Calculated properties

Within MACE-MPA-0 (machine-learned potential), lithium aluminate (I-42d) (I-4 atomic arrangement) is found to have a volume of 10.5 Å³ per atom. In experiments on LiAlO2 (P41212), the volume is 10.43 Å³/atom (345 K, diffraction).
BaMg5Ni2 (Immm) was studied in PBEsol, where its volume equals 21.9 Å³ per atom.
K2InBiCl6 (R3) was studied in PBEsol, where its hole mass (harmonic mean over directions) equals 0.401 m_e.
Ni2Te3 (R-3) was studied in PBEsol+DMFT, where its largest lasting moment of a d shell in the paramagnet equals 0.092 μB, its largest instantaneous moment of a d shell equals 1.005 μB and its mass enhancement of the quasiparticles equals 1.215.
Within PET-MAD-S 1.6 (machine-learned potential), AuCu3Sn4 (C2/m) is found to have a lowest optical phonon at the zone centre (negative if imaginary) of 48.01 cm⁻¹.
Within PBEsol+DMFT, La3VSb5 (P6_3/mcm) is found to have a calculated band gap of 0.00 eV.
CH3Br (P2_1/c) (lattice fixed to that of CH3Cl) was studied in HSE06+D3(BJ), where its calculated smallest direct gap equals 5.878 eV and its hole mass (harmonic mean over directions) equals 2.473 m_e.
Ba4NiAgO8 (Cmmm) (-2% [100] uniaxial strain) was studied in PBEsol, where its volume equals 14.8 Å³ per atom.
L12 Ni3In (spin-polarized, FM) was studied in PBEsol, where its density of states within about 0.4 eV of the Fermi level equals 1.139 states/eV per atom, its spin polarisation near the Fermi level equals -29.51 % and its largest spin moment on one atom equals 0.252 μB.
Within CAM-B3LYP, Pb3Hg5Te8 (P3m1) is found to have a calculated smallest direct gap of 2.675 eV.
Ga2RuIr (Fm-3m) was studied in HSE06, where its bulk modulus equals 244 GPa.
PdPt3GeSi3 (R3m) was studied in r²SCAN, where its energy of formation equals -0.45 eV per atom.